We ran GFN1-xTB (tight binding) on Al4PAs2Sb (R3m, #160) (remark: without LO-TO splitting) and found that its highest zone-center phonon is 456 cm-1.

When chalcopyrite magnesium silicon nitride is calculated with r²SCAN (remark: without LO-TO splitting), the highest zone-center phonon is 887 cm-1. As measured, MgSiN2 (wurtzite-derived orthorhombic, Pna21) has a highest zone-centre phonon of 1026 cm⁻¹ (powder, Raman).

When Ba2Y2LiAg3 (I4mm, #107) (-1% uniaxial deformation along [001]) is calculated with r²SCAN (remark: without LO-TO splitting), the highest zone-center phonon is 296 cm-1.

When NbS2 (R-3m) is calculated with r2SCAN+D3(BJ) (remark: without LO-TO splitting), the highest zone-center phonon is 402 cm-1. Experiment gives NbS2 (3-layer polytype, R3m) a highest zone-centre phonon of 450 cm⁻¹ (Raman spectroscopy).